Computed values

At the r2SCAN meta-GGA level, AgAlTi2O6 (C2/m) shows a mean atomic volume of 10.9 Å³ per atom.
At the r2SCAN meta-GGA level, Tl2InTaS5 (P-1, No. 2) shows a mean atomic volume of 27.7 Å³ per atom.
According to r2SCAN meta-GGA, K3SrF5 (Cmcm, No. 63) has a mean atomic volume of 19.4 Å³ per atom.
At the r2SCAN+U level, CrTiF8 (P-1) shows a mean atomic volume of 14.2 Å³ per atom.
At the r2SCAN+U level, Al2Ti3O5 (P-1) shows a mean atomic volume of 10.7 Å³ per atom.
According to r2SCAN+U, KSrLaTi2ReO9 (P3m1, No. 156) has a mean atomic volume of 12.1 Å³ per atom.
At the r2SCAN meta-GGA level, TaB6 (P-3m1, No. 164) shows a mean atomic volume of 8.3 Å³ per atom.
According to r2SCAN meta-GGA, Sn3BN5 (Pbam, No. 55) has a mean atomic volume of 11.5 Å³ per atom.
According to r2SCAN+U, rubidium ferrite (Pna2_1, No. 33) has a mean atomic volume of 17.2 Å³ per atom. In the lab, RbFeO2 (Pbca) shows a volume of 16.86 Å³/atom (298 K, diffraction).
At the r2SCAN meta-GGA level, Mo4Fe4AlSi3 (Pm, No. 6) shows a mean atomic volume of 13.3 Å³ per atom.
According to LAK, AgRuF4 (P2_1/c, No. 14) has a mean atomic volume of 13.7 Å³ per atom.
According to revTPSS, L12 triiron aluminide has a mean atomic volume of 11.7 Å³ per atom.
At the r2SCAN meta-GGA level, iridium(III) oxide (Pm, No. 6) shows a mean atomic volume of 11.1 Å³ per atom.
At the r2SCAN meta-GGA level, Be2InSi2N5 (R-3m, No. 166) shows a mean atomic volume of 9.4 Å³ per atom.
According to r2SCAN+rVV10, MnTiTe2 (C2/m, No. 12) has a mean atomic volume of 23.7 Å³ per atom.
At the r2SCAN meta-GGA level, Cu2RuO6 (P21/m) shows a mean atomic volume of 14.1 Å³ per atom.
According to r2SCAN+U, ZnMoO3 (R-3c, No. 167) has a mean atomic volume of 11.2 Å³ per atom.
At the r2SCAN+U level, CuNi4O5 (C2/m, No. 12) shows a mean atomic volume of 9.3 Å³ per atom.
According to r2SCAN+U+rVV10, TiW2O7 (Pnna, No. 52) has a mean atomic volume of 11.2 Å³ per atom.
According to r2SCAN+rVV10, Cu2CSe3 (C2, No. 5) has a mean atomic volume of 19.0 Å³ per atom.
At the r2SCAN+rVV10 level, Ir10B3Sb3 (P-1, No. 2) (non-spin-polarized) shows a mean atomic volume of 15.0 Å³ per atom.
At the r2SCAN+rVV10 level, BiScO2 (P63/mmc) shows a mean atomic volume of 15.8 Å³ per atom.
According to r2SCAN meta-GGA, CaNi3Se4 (Pmma, No. 51) has a mean atomic volume of 19.1 Å³ per atom.
According to r2SCAN meta-GGA, TiCrRuSi (F-43m, No. 216) has a mean atomic volume of 13.2 Å³ per atom.